Simulation summary

VC (P-6m2) / SCAN / mean atomic volume: 9.2 A^3/atom; vs measured: VC (Fm-3m): volume 9.14 Å³/atom (diffraction)
CrHf2NbN4 (C2/m) / DFT-PBEsol / mean atomic volume: 10.4 A^3/atom
HfMoPtS6 (P3m1) / r2SCAN+D3(BJ) / mean atomic volume: 19.6 A^3/atom
Mo4NbN4 (I4/m) / DFT-PBEsol / mean atomic volume: 10.6 A^3/atom